CuAu-type In₀.₅Ga₀.₅As, +1% uniaxial strain parallel to [001] by HSE06 → calculated Eg^dir 0.620 eV, strain-induced change in total energy 0.527 meV/atom, stress along the uniaxial loading direction (positive for tension) 0.708 GPa [measured: In0.5Ga0.5As (alloy, F-43m): band gap = 0.72 eV (polycrystal, 300 K, direct, n = 5e16 to 2.5e18 cm-3, photoconductivity)]
cubic NbC by r2SCAN+rVV10 → volume 11.2 Å³/atom [measured: volume = 11.16 Å³/atom (diffraction)]
SrZn₂F₆ (P3̄1m) by PET-MAD-S 1.6 (machine-learned potential) → volume 14.2 Å³/atom
ordered Si₀.₅Ge₀.₅C (P4̄m2) by PBEsol → S-wave velocity of the polycrystalline material 5.991 km s⁻¹, elastic Debye temperature θD 880.8 K
RbKO (R3̄m) by AM05 (remark: doubtful) → hole conductivity effective mass (directional harmonic mean) 3.123 m_0
In2Al2PBi3 (R3m) by HSE06 → mean density of states in a window of roughly ±0.2 eV centred on EF 0.064 states/eV per atom
Zn4InHg3Al4 (I4mm) by r2SCAN+D3(BJ) (remark: doubtful) → mean density of states in a window of roughly ±0.4 eV centred on EF 0.295 states/eV per atom
ordered Ge₀.₆Si₀.₄ (I4₁/amd) by r²SCAN → volume 21.6 Å³/atom
inverse Heusler Fe₂NiGa, lattice fixed to that of Fe₂NiSi by r2SCAN+rVV10 → magnetic moment per atom 1.28 μB/atom [measured: unstrained Fe2NiGa (inverse Heusler, Hg2CuTi type, F-43m): saturation moment per atom = 1.222 μB (SQUID magnetometry)]
InHgF₃ (Pm3̄m) by HSE06 → calculated band gap Eg 3.41 eV
PbHfO3 (R3m), at 5 GPa by HSE06 → calculated band gap Eg 4.08 eV [measured: PbHfO3 (perovskite, Pbam) at ambient pressure: band gap = 3.4 eV (optical measurement)]
ScAlNAs (R3m), lattice fixed to that of GaAlNAs by PBEsol → mean nearest-neighbor separation 2.088 Å, mean first-shell distance at the Sc site 2.083 Å
TaZr₂TiN₂ (Amm2) by MS0 (remark: doubtful: it includes the strain energy of another functional's geometry) → heat of formation -1.18 eV/atom
ordered Cs₀.₅KRb₀.₅AuP (Pm) by r²SCAN → ρ 5.047 g/cm^3, mean nearest-neighbor separation 2.911 Å, a-axis length 6.289 Å, lattice constant b 6.424 Å, length of lattice vector c 6.418 Å, lattice angle β of the conventional cell 107.3 degrees
Mo₃Mn (Cmmm) by LDA → calculated band gap Eg 0.00 eV
WMo₂CoRu (Fmm2) by r2SCAN+rVV10 → volume 14.2 Å³/atom
TiNbCN (P3̄m1), lattice fixed to that of TiMoCN by PBEsol → calculated band gap Eg 0.00 eV
SrAuP (P6̄m2) by PBEsol → heat of formation -0.95 eV/atom
Hf₂V₂C₃N (Pmmm) by r²SCAN → heat of formation -0.89 eV/atom
NaCl2F (P4/mmm) by PBEsol → hole conductivity effective mass (directional harmonic mean) 1.625 m_0
Al₂GeSe (I4̄2d) by HSE06 → calculated Eg^dir 2.028 eV
MgZr2In (Fm-3m) by PBEsol → mean density of states in a window of roughly ±0.2 eV centred on EF 0.967 states/eV per atom, average Fermi velocity 2.619 10⁵ m/s
SnTiSiGeO₇ (P1) by PBEsol → heat of formation -2.28 eV/atom
SrAlGaGe₂ (I4̄m2) by r²SCAN (remark: doubtful: it relaxed to a cell whose proportions differ from the given one's by over 8%) → volume 22.4 Å³/atom